- NiCo2AgF8, (010)-oriented film, about 10 Å thick (on the ordered crystal's own axes), with Br for the outermost F: r²SCAN net magnetic moment μ 0.73 Bohr magnetons per atom
- γ-GaSe, Ru substituting for Se (site 2 of 2), 1 in 14: HLE16 computed largest gap near E_F 0.780 eV, computed gap between the highest occupied and lowest unoccupied levels 0.000 eV; vs experiment: undoped GaSe (R3m): band gap 2.0 eV
- trigonal WHfN in P3m1, neutral W-on-Hf antisite defect, 27-atom cell: r²SCAN DOS within ~0.4 eV of E_F 0.385 states/eV per atom
- Sc6ZrS8 in Fm-3m, neutral S vacancy (5-fold site), 30-atom cell: MVS DOS within ~0.4 eV of E_F 0.466 states/eV per atom